First-principles data

Crystal, Symmetry, Case, Method, Remark, Result, expt.
MoW₂Sn₆, C222, -, vdW-DF-cx, doubtful: it includes the strain energy of another functional's geometry, MoSn₂–WSn₂ mixing energy (P6222 endmembers as reference) -2.711 meV per atom, -
Ta₂Ga₃(100) surface, P4/m, 9.6 Å film, PET-MAD-S 1.6 (machine-learned potential), -, surface energy 1.70 J/m², -
Na₃LiI₄, P4̄3m, "neutral interstitial Cu, 32-atom cell", DFT-r2SCAN, -, total spin magnetic moment of the cell 1 μ_B; maximum site-projected spin moment 0.234 μ_B, -
TaWMoP₃(112̄0) surface, P3m1, 9.7 Å film, DFT-r2SCAN, doubtful: it includes the strain energy of another functional's geometry, surface energy 2.55 J/m², -
Sr₃As₄, Fdd2, -, DFT-PBEsol, -, V/N 27.7 Å³/atom, volume 28.30 Å³/atom (diffraction)
α-cristobalite SiO₂(001) surface, -, 8.6 Å film, DFT-PBE, doubtful: it includes the strain energy of another functional's geometry, surface energy 2.01 J/m², SiO2 (phase not stated): mean surface energy 0.287 J/m²
ZrNF(110) surface, F4̄3m, 9.1 Å film, DFT-PBE, -, VBM depth below vacuum 4.84 eV, -
TiNbO4, I-4m2, "(100) surface, 7.8 Å film", WC, -, work function 3.88 eV, -